First-principles data

When Ir2Si (P6_3/mmc) (P = 20 GPa) is calculated with DFT-PBEsol, the electronic density of states near the Fermi level (within about 0.2 eV) is 0.441 states/eV per atom. When w-boron nitride (P6_3mc) is calculated with DFT (LDA), the lowest ω_opt(Γ) (< 0 if imaginary) is 474.8 cm^-1 and the mean electronic dielectric constant ε∞ is 4.573. As measured, BN (cubic, F-43m) has an electronic permittivity of 4.5 (300 K). When silver antimony disulfide (Pmmm) ((001) in-plane biaxial strain of +2.4%) is calculated with PW91, the electronic density of states near the Fermi level (within about 0.2 eV) is 0.557 states/eV per atom and the average Fermi velocity is 5.035 10⁵ m/s. We ran DFT-PBEsol on CaFeO6Si2 (C2/c) and found that its unit-cell edge length a is 9.934 Å, its b-axis length is 8.835 Å, its cell length c is 5.179 Å, its ρ is 3.733 g/cc, its average nearest-neighbour interatomic distance is 1.738 Å and its lattice angle β of the conventional cell is 103.8 degrees. In the lab, it shows a = 9.851, b = 9.021, c = 5.252 Å (powder XRD, on the paper's own axes) and a density of 3.65 g/cm³ (hedenbergite). When Ba2BiO6V (Pm) is calculated with DFT-PBEsol, the average distance from the Bi site to its 4 nearest neighbors is 2.116 Å. We ran MACE-MPA-0 (machine-learned potential) on CsF6LiNi (F-43m) and found that its atomic volume is 18 Å^3/atom. We ran r2SCAN+D3(BJ) on silver aluminium oxide (I4mm) (P = 8 GPa) and found that its atomic volume is 13 Å^3/atom. Experiment gives AgAlO2 (P63/mmc) at ambient pressure a volume of 11.09 Å³/atom (diffraction). When ZrTaCN (P4/mmm) is calculated with DFT-PBEsol, the bulk modulus B is 302 GPa. When Ag2AuSn (P3m1) is calculated with PET-OMat-S (machine-learned potential), the lowest ω_opt(Γ) (< 0 if imaginary) is 39.05 cm^-1. When fcc platinum is calculated with RPBE, the electronic density of states near the Fermi level (within about 0.2 eV) is 1.931 states/eV per atom, the average Fermi velocity is 3.935 10⁵ m/s, the isotropic shear modulus μ (Hill approximation) is 50.71 GPa, the polycrystalline Young's modulus (Hill) is 141.8 GPa, the elastic stiffness c11 is 286.4 GPa and the elastic stiffness c12 is 204.3 GPa. In experiments on Pt (Fm-3m), the shear modulus is 64.1 GPa, the Young's modulus is 172 GPa (in tension), the C11 is 358 GPa (fcc) and the C12 is 251 GPa (fcc). We ran PET-MAD-S 1.6 (machine-learned potential) on La5N4P (C2/m) and found that its atomic volume is 20 Å^3/atom. When KLaO6Ti2 (Pmm2) (fixed KLaHf2O6 cell) is calculated with DFT-r2SCAN, the electron effective mass m* is 1.48 mₑ. When Au2GeS3 (Cc) is calculated with DFT-PBEsol (remark: doubtful), the calculated band gap Eg is 0.2 eV. When a 2D form of Bi2Sb4Se6Te3 is calculated with DFT-PBE, the harmonic mean of the directional hole effective masses is 0.748 mₑ. We ran PET-OMat-S (machine-learned potential) on CCrMoN (R3m) and found that its lowest ω_opt(Γ) (< 0 if imaginary) is 188.9 cm^-1. We ran DFT-PBE on S2SeSn3 (P-3m1) (+5.4% [0001]/[1-100] shear strain) and found that its average nearest-neighbour interatomic distance is 2.868 Å, its minimum first-shell coordination distance d_min of S is 2.851 Å and its maximum distance from S to its first-shell neighbors is 2.976 Å. We ran WC on C2CrTi (R-3m) (uniaxially strained by -3.6% along [0001]) and found that its electronic density of states near the Fermi level (within about 0.2 eV) is 0.574 states/eV per atom and its average Fermi velocity is 2.724 10⁵ m/s. We ran vdW-DF on α-gallium sesquioxide (R-3c) ((0001) in-plane biaxial strain of +1.2%) and found that its calculated Eg^dir is 2.987 eV. Measurements on unstrained Ga2O3 (α (corundum), R-3c) find a smallest direct gap of 5.3 eV. When ordered Hf0.75Ti0.25C (Cmmm) is calculated with DFT-PBE, the maximum distance from Hf to its first-shell neighbors is 2.323 Å. When LaYGa2O6 (P4/mmm) is calculated with revPBE, the calculated Eg^dir is 3.162 eV. When ordered Mg0.5Cd0.25Zn0.25O (Pm) ((001) in-plane biaxial strain of +2%) is calculated with PBE0@PBE, the calculated Eg^dir is 3.479 eV. We ran PBE+D3(BJ) on Ga5Al3Se8 (P3m1) (-1% biaxial strain in the (0001) plane) (remark: without LO-TO splitting) and found that its top zone-centre optical mode is 419 cm^-1. When Bi3GeSbSe7 (P3m1) is calculated with optB88-vdW (remark: doubtful: the gap is so narrow that the bands may be inverted), the electron effective mass m* is 0.14 mₑ. When Co2FeNi (I4/mmm) is calculated with EAM (force field), the bulk modulus B is 162 GPa. When CoLa2O6Sn (P4/mmm) (P = 3 GPa) is calculated with DFT-PBEsol (remark: doubtful), the total magnetic moment per atom is 0.1 μB/atom. We ran DFT-r2SCAN on ordered Ga0.5Al0.5As (Cm) ((001) in-plane biaxial strain of -1%) and found that its electron effective mass m* is 0.14 mₑ. When ordered CdS0.5Te0.5 (P3m1) is calculated with DFT-PBEsol, the atomic volume is 29 Å^3/atom. When ordered TiNiGe0.5Si0.5 (P2_1/m) ((010) in-plane biaxial strain of -0.5%) is calculated with SCAN (remark: doubtful: the average over energy may be far from the value at the Fermi level itself, and can even change the other way), the electronic density of states near the Fermi level (within about 0.4 eV) is 0.486 states/eV per atom. When a 2D form of S4SnTa is calculated with DFT-r2SCAN, the E_vac − EF is 5.5 eV. When titanium trialuminide (C2/m) is calculated with DFT-PBE, the calculated band gap Eg is 0.0 eV. Experiment gives TiAl3 (phase not stated) a band gap of 0 eV (metallic, no gap). When KS2Sn (R-3m) (uniaxially strained by +3% along [0001]) is calculated with DFT-PBEsol, the average lateral strain is -0.947 %. When Sb4S3Te3 (C2/m) is calculated with MACE-MPA-0+D3(BJ) (machine-learned potential), the atomic volume is 29 Å^3/atom.